Computed values

According to PBEsol, Li₂NiIn (F4̄3m, #216) has a density of states N(E) averaged over approximately EF ± 0.2 eV of 0.463 states/eV per atom, a Fermi velocity averaged over the Fermi surface of 6.812 10⁵ m/s, an arithmetic mean of the Voigt and Reuss shear moduli of 29.56 GPa, a modulus of elasticity (Hill average) of 76.93 GPa, a C11 of 82.70 GPa and a C12 of 55.40 GPa. When Sr2LuRuO6 (P21/c) is measured, the ordered moment is 2.1 μB (for Ru, by neutron diffraction). According to vdW-DF2, Sr₂LuRuO₆ (P4/mmm, #123) (remark: not the ground state) has a density of states N(E) averaged over approximately EF ± 0.2 eV of 0.377 states/eV per atom and a highest spin magnetic moment among all atomic sites of 1.694 Bohr magnetons. According to AM05+SOC, SrLaRu2Si2 (P4mm) has a density of states N(E) averaged over approximately EF ± 0.2 eV of 0.707 states/eV per atom. At the PBEsol level, CaRuPb₂O₆ (R3̄, #148) (+4.5% uniaxial strain along [1-100]) shows a density of states N(E) averaged over approximately EF ± 0.2 eV of 0.383 states/eV per atom, a spin polarization ratio near the Fermi energy of 30.69 %, a highest spin magnetic moment among all atomic sites of 0.853 Bohr magnetons, an E_strain of 8.519 meV atom⁻¹ and a uniaxial stress (+ tensile, − compressive) of 4.243 GPa. At the r²SCAN level, Pb2Zn3SeTe4 (Immm) (on the lattice of Pb2Cd3SeTe4) shows a density of states N(E) averaged over approximately EF ± 0.2 eV of 0.150 states/eV per atom. At the PBEsol level, Zr₄Pt₂NiPd (Pm, #6) (+1.6% biaxial strain in the (001) plane, other dimensions held) shows a density of states N(E) averaged over approximately EF ± 0.2 eV of 0.803 states/eV per atom, an E_strain of 10.66 meV atom⁻¹ and an average in-plane normal stress (+ tensile, − compressive) of 5.691 GPa. According to SCAN+rVV10, MgFe₃O₄ (Pm3̄m, #221) (spins parallel) has a density of states N(E) averaged over approximately EF ± 0.2 eV of 0.659 states/eV per atom, a spin polarization ratio near the Fermi energy of -100 % and a highest spin magnetic moment among all atomic sites of 3.668 Bohr magnetons. At the PBEsol level, LaCr₂Si₂ (I4/mmm, #139) (remark: not the ground state) shows a density of states N(E) averaged over approximately EF ± 0.2 eV of 1.076 states/eV per atom and a highest spin magnetic moment among all atomic sites of 2.010 Bohr magnetons. At the MS-PBEl level, ZrTi2Se6 (P-31m) shows a density of states N(E) averaged over approximately EF ± 0.2 eV of 0.141 states/eV per atom. At the r²SCAN level, Ta₃W₄ (I4/mmm, #139) shows a density of states N(E) averaged over approximately EF ± 0.2 eV of 0.605 states/eV per atom. At the PBEsol level, Ta2Ag (Fmmm) shows a density of states N(E) averaged over approximately EF ± 0.2 eV of 0.672 states/eV per atom and a Fermi velocity averaged over the Fermi surface of 4.555 10⁵ m/s. At the PBEsol level, Zr₂NiGeSi (C2/m, #12) (+1.2% biaxial strain in the (001) plane) shows a density of states N(E) averaged over approximately EF ± 0.2 eV of 0.568 states/eV per atom, an E_strain of 3.878 meV atom⁻¹ and an average in-plane normal stress (+ tensile, − compressive) of 3.199 GPa. According to revTPSS, HfNbS3Te (P3m1) (+1.5% uniaxial strain along [1-100], other dimensions held) has a density of states N(E) averaged over approximately EF ± 0.2 eV of 0.544 states/eV per atom. At the r²SCAN level, PuGa2 (P6/mmm) (+2.25% biaxial strain in the (11-20) plane, other dimensions held) shows a density of states N(E) averaged over approximately EF ± 0.2 eV of 1.034 states/eV per atom, a Fermi velocity averaged over the Fermi surface of 2.290 10⁵ m/s, a spin polarization ratio near the Fermi energy of 50.03 %, a highest spin magnetic moment among all atomic sites of 5.352 Bohr magnetons, an E_strain of 9.434 meV atom⁻¹ and an average in-plane normal stress (+ tensile, − compressive) of 3.490 GPa. At the r²SCAN level, Ta₃B₄ (Immm, #71) (+1.2% biaxial strain in the (001) plane) shows a density of states N(E) averaged over approximately EF ± 0.2 eV of 0.259 states/eV per atom, an E_strain of 5.887 meV atom⁻¹ and an average in-plane normal stress (+ tensile, − compressive) of 7.494 GPa. According to PBEsol, Pd₆AuLi (P4/mmm, #123) has a density of states N(E) averaged over approximately EF ± 0.2 eV of 1.006 states/eV per atom, an arithmetic mean of the Voigt and Reuss shear moduli of 52.95 GPa, a modulus of elasticity (Hill average) of 143.8 GPa, a C11 of 210.1 GPa, a C12 of 151.3 GPa and a C13 of 146.9 GPa. At the r2SCAN+rVV10 level, Mn₅Fe (Cm, #8) shows a density of states N(E) averaged over approximately EF ± 0.2 eV of 1.164 states/eV per atom. At the MS1 level, Sc₃TlO (Pm3̄m, #221) shows a density of states N(E) averaged over approximately EF ± 0.2 eV of 0.680 states/eV per atom. At the rSCAN level, PtCuAl₃ (Imm2, #44) shows a density of states N(E) averaged over approximately EF ± 0.2 eV of 0.232 states/eV per atom. According to r²SCAN, Ta₃Cr₂Mo₄ (P3̄m1, #164) (+0.75% uniaxial strain along [1-100]) has a density of states N(E) averaged over approximately EF ± 0.2 eV of 0.560 states/eV per atom, an E_strain of 0.583 meV atom⁻¹ and a uniaxial stress (+ tensile, − compressive) of 1.594 GPa. According to HSE06, W2RuPt (P4/mmm) (remark: doubtful) has a density of states N(E) averaged over approximately EF ± 0.2 eV of 0.344 states/eV per atom. According to r²SCAN, ZnY₂Pd₃ (P4/mmm, #123) (-1% biaxial strain in the (001) plane) (remark: doubtful: the k-mesh, or the interpolation on it, may be too coarse) has a density of states N(E) averaged over approximately EF ± 0.2 eV of 0.465 states/eV per atom, an E_strain of 2.361 meV atom⁻¹ and an average in-plane normal stress (+ tensile, − compressive) of -1.280 GPa. At the HSE06 level, Ba₂Au₂Zn (C2/m, #12) (+1.6% biaxial strain in the (001) plane) shows a density of states N(E) averaged over approximately EF ± 0.2 eV of 0.579 states/eV per atom. At the WC level, Ni₅AuIn₂ (I4/mmm, #139) (on the lattice of CoNi5In2) shows a density of states N(E) averaged over approximately EF ± 0.2 eV of 0.899 states/eV per atom, a spin polarization ratio near the Fermi energy of -17.01 % and a highest spin magnetic moment among all atomic sites of 0.106 Bohr magnetons. At the HSE06 level, Ba₂Li₆In (P3̄m1, #164) (+3% uniaxial strain along [0001]) (remark: doubtful: the k-mesh, or the interpolation on it, may be too coarse) shows a density of states N(E) averaged over approximately EF ± 0.2 eV of 0.408 states/eV per atom, an E_strain of 0.967 meV atom⁻¹ and a uniaxial stress (+ tensile, − compressive) of 0.527 GPa. At the LDA (VWN) level, cubic perovskite SrTaO₃ (+3% biaxial strain in the (110) plane) shows a density of states N(E) averaged over approximately EF ± 0.2 eV of 0.239 states/eV per atom. At the WC level, VFeCoGa (F-43m) (-1.6% uniaxial strain along [001]) shows a density of states N(E) averaged over approximately EF ± 0.2 eV of 0.794 states/eV per atom, a Fermi velocity averaged over the Fermi surface of 1.490 10⁵ m/s, a spin polarization ratio near the Fermi energy of 81.23 % and a highest spin magnetic moment among all atomic sites of 0.547 Bohr magnetons. According to HSE06, Y2AgCd (P4/mmm) (+2.4% biaxial strain in the (001) plane) has a density of states N(E) averaged over approximately EF ± 0.2 eV of 0.529 states/eV per atom and a Fermi velocity averaged over the Fermi surface of 6.159 10⁵ m/s. At the LDA level, Ca₂PdAu₃In₂ (P3m1, #156) (at 4 GPa) shows a density of states N(E) averaged over approximately EF ± 0.2 eV of 0.456 states/eV per atom. At the optB88-vdW level, Ba2N (R-3m) shows a density of states N(E) averaged over approximately EF ± 0.2 eV of 0.649 states/eV per atom and a Fermi velocity averaged over the Fermi surface of 2.793 10⁵ m/s. According to r²SCAN, CuOF (C2/m, #12) (remark: doubtful) has a density of states N(E) averaged over approximately EF ± 0.2 eV of 0.247 states/eV per atom and a spin polarization ratio near the Fermi energy of -99.40 %. At the r²SCAN level, Nb2Cu (P63/mmc) shows a density of states N(E) averaged over approximately EF ± 0.2 eV of 0.857 states/eV per atom.